compound	symmetry	functional	volume [Å³/atom]	expt.
rhombohedral AgAsO3	R-3	MACE-MPA-0+D3(BJ) (machine-learned potential)	12	AgAsO3 (Pca21): volume = 13.57 Å³/atom (diffraction)
cubic NbWMo2	F-43m	MACE-MPA-0 (machine-learned potential)	16	-
VMo4Ge3	I4/mcm	PET-MAD-S 1.6 (machine-learned potential)	15	-
rhombohedral V3Mo2	R-3m	PET-MAD-S 1.6 (machine-learned potential)	14	-
tetragonal Sc8InS4	I4/m	r2SCAN	21	-
trigonal Y9Al3S2O	P-3m1	vdW-DF2	26	-
rhombohedral KRuS3	R-3m	PBEsol	22	-
orthorhombic ordered Cd0.5Zn0.5S	Pmc2_1	r²SCAN+D3(BJ)-ATM	22	-
orthorhombic LiLa2O3H	Immm	r2SCAN	12	-
2H-WTe2	P63/mmc	rev-vdW-DF2	25	-
tetragonal Li2MgTiO4	I-4m2	r²SCAN+D3(BJ)-ATM	9	-
Mg2Zn3S5	Imm2	PET-OMat-S+D3(BJ) (machine-learned potential)	21	-